F6MgPd (space group No. 148) | DFT (r2SCAN) | volume 12.0 Å³/atom [measured: volume = 12.06 Å³/atom (diffraction)]
Cs3O8Ta (space group No. 121) | hybrid DFT (HSE06) | volume 19.7 Å³/atom
Cd8MgTe32Zn23 (space group No. 111) | r²SCAN+rVV10 | volume 29.8 Å³/atom
AgIrS2 (space group No. 11) | r²SCAN+rVV10 | volume 19.4 Å³/atom
fluorite-type H2Sm | DFT (r2SCAN) | volume 12.9 Å³/atom [measured: volume = 12.95 Å³/atom (diffraction)]
Li2AgGa2 (space group R-3m) | DFT (r2SCAN) | volume 15.2 Å³/atom
Ir3Te8 (space group No. 148) | DFT (r2SCAN) | volume 25.0 Å³/atom
Ag16In15NbSe8Te24 (space group No. 1) | r²SCAN+rVV10 | volume 31.8 Å³/atom
HgP (space group No. 12) | rev-vdW-DF2 | volume 24.1 Å³/atom
GeIrTi (space group No. 62) | DFT (r2SCAN) | volume 15.2 Å³/atom
B90MgTa44 (space group No. 12) | DFT (r2SCAN) | volume 9.1 Å³/atom
In2LaTe4 (space group No. 166) | rev-vdW-DF2 | volume 38.2 Å³/atom
BC3Lu3 (space group No. 63) | DFT (r2SCAN) | volume 13.8 Å³/atom
Al3Fe4Si (space group No. 123) | DFT (r2SCAN) | volume 11.8 Å³/atom
α-Bi2O7Sn2 (space group No. 9) | DFT (r2SCAN) | volume 14.1 Å³/atom
B2BeC2 (space group No. 59) | DFT (r2SCAN) | volume 7.8 Å³/atom
Mn2Fe3Ga3 (space group Cmmm) | DFT (r2SCAN) | volume 12.8 Å³/atom
CaHgPb (space group No. 194) | DFT (PBEsol) | volume 26.8 Å³/atom [measured: volume = 25.62 Å³/atom (diffraction)]
OPb (space group No. 129), non-spin-polarized | DFT (r2SCAN) | volume 21.2 Å³/atom [measured: OPb (P4/nmm): volume = 19.64 Å³/atom (diffraction)]
PtGaO4 (space group I41md) | DFT (r2SCAN) | volume 10.4 Å³/atom
Na2Re3Se6 (space group No. 15) | r²SCAN+rVV10 | volume 22.3 Å³/atom
Hf2MoTl (space group No. 123) | DFT (r2SCAN) | volume 20.2 Å³/atom
Mn8Ge (space group Fmmm) | DFT (r2SCAN) | volume 14.8 Å³/atom
MgN2Ti (space group No. 166) | DFT (r2SCAN) | volume 9.8 Å³/atom